Task: estimate the PET-OMat-S (machine-learned potential) result for Pt6AgAuZn4 (I4/mmm).
Answer: bulk modulus 169 GPa

Task: estimate the r²SCAN result for CuInSn (F-43m, no. 216).
Answer: bulk modulus 73 GPa

Task: estimate the PET-OMat-S (machine-learned potential) result for Be2Zn5S5Se2 (R3m, no. 160).
Answer: bulk modulus 69 GPa

Q: What does MACE-MPA-0 (machine-learned potential) give for Sr8NbRuO12 (R-3, no. 148)?
A: The bulk modulus is 92 GPa.

Q: What does SevenNet-l3i5 (machine-learned potential) give for Hf5MoRu4 (P4/mmm)?
A: The bulk modulus is 194 GPa.

Task: estimate the r²SCAN result for Cu7In (Fm-3m, no. 225).
Answer: bulk modulus 142 GPa

Q: What does r²SCAN give for Nb7Mo (I4/mmm)?
A: The bulk modulus is 184 GPa.

Task: estimate the MACE-MPA-0 (machine-learned potential) result for Ca3RuO6 (C2/m, no. 12).
Answer: bulk modulus 109 GPa

Task: estimate the MACE-MPA-0 (machine-learned potential) result for Sc3CoCd (P63/mmc, no. 194).
Answer: bulk modulus 46 GPa

Task: estimate the GGA-PBEsol result for ScPt5As (P4/mmm, no. 123).
Answer: bulk modulus 215 GPa

Q: What does SevenNet-l3i5 (machine-learned potential) give for HgGeH6 (Fm-3m, no. 225)?
A: The bulk modulus is 50 GPa.

Task: estimate the PET-MAD-S 1.6 (machine-learned potential) result for Au8Bi2Sb (C2/m, no. 12).
Answer: bulk modulus 105 GPa

Task: estimate the GGA-PBEsol result for Mg3S2Se (R3m).
Answer: bulk modulus 54 GPa

Q: What does GGA-PBEsol give for Li2TaBiO6 (R3)?
A: The bulk modulus is 119 GPa.

Task: estimate the Stillinger-Weber (force field) result for Cd7HgS6Se2 (P3m1, no. 156).
Answer: bulk modulus 59 GPa

Q: What does GGA-PBEsol give for L12 Cu3Au?
A: The bulk modulus is 168 GPa.
As measured, it has a bulk modulus of 152 GPa.

Q: What does PET-OMat-S (machine-learned potential) give for CoFe6Ni7 (P4/mmm)?
A: The bulk modulus is 174 GPa.

Task: estimate the GGA-PBEsol result for MnFe3Al4 (P4/mmm, no. 123).
Answer: bulk modulus 178 GPa

Task: estimate the PET-MAD-S 1.6 (machine-learned potential) result for Al3Se2S (C2/c).
Answer: bulk modulus 66 GPa

Q: What does GGA-PBEsol give for TaCrIr6 (P4/mmm, no. 123)?
A: The bulk modulus is 349 GPa.

Task: estimate the MACE-MPA-0 (machine-learned potential) result for Ti3Ag3Au (Amm2, no. 38).
Answer: bulk modulus 119 GPa

Q: What does MACE-MPA-0 (machine-learned potential) give for Mn4Fe2PtNi3 (P4mm)?
A: The bulk modulus is 137 GPa.

Task: estimate the GGA-PBEsol result for NiWAs2 (P63/mmc, no. 194).
Answer: bulk modulus 182 GPa

Q: What does MACE-MPA-0 (machine-learned potential) give for Ti5Fe3 (Cmmm, no. 65)?
A: The bulk modulus is 159 GPa.

Q: What does PET-MAD-S 1.6 (machine-learned potential) give for Zr3GeP (Cmcm) (remark: doubtful: it relaxed to a cell whose proportions differ from the given one's by over 8%)?
A: The bulk modulus is 115 GPa.

Q: What does PET-OMAD-S (machine-learned potential) give for In5Te6 (C2/m, no. 12)?
A: The bulk modulus is 34 GPa.

Q: What does r²SCAN give for lutetium trifluoride (LuF3) (P63/m, no. 176) (fixed NpF3 cell)?
A: The bulk modulus is 29 GPa.

Task: estimate the GGA-PBEsol result for NbCo2Al (P4/mmm, no. 123).
Answer: bulk modulus 211 GPa

Task: estimate the PET-MAD-S 1.6 (machine-learned potential) result for MgMoIr2 (P4/mmm, no. 123).
Answer: bulk modulus 159 GPa

Task: estimate the SevenNet-l3i5 (machine-learned potential) result for Pb7S2SeTe4 (R3m, no. 160).
Answer: bulk modulus 42 GPa

Q: What does r²SCAN give for Cd2HgS3 (P3m1, no. 156)?
A: The bulk modulus is 60 GPa.

Task: estimate the GGA-PBEsol result for rock-salt potassium hydride.
Answer: bulk modulus 15 GPa
In experiments on KH (Fm-3m), the bulk modulus is 15.6 GPa (powder, high-pressure X-ray diffraction).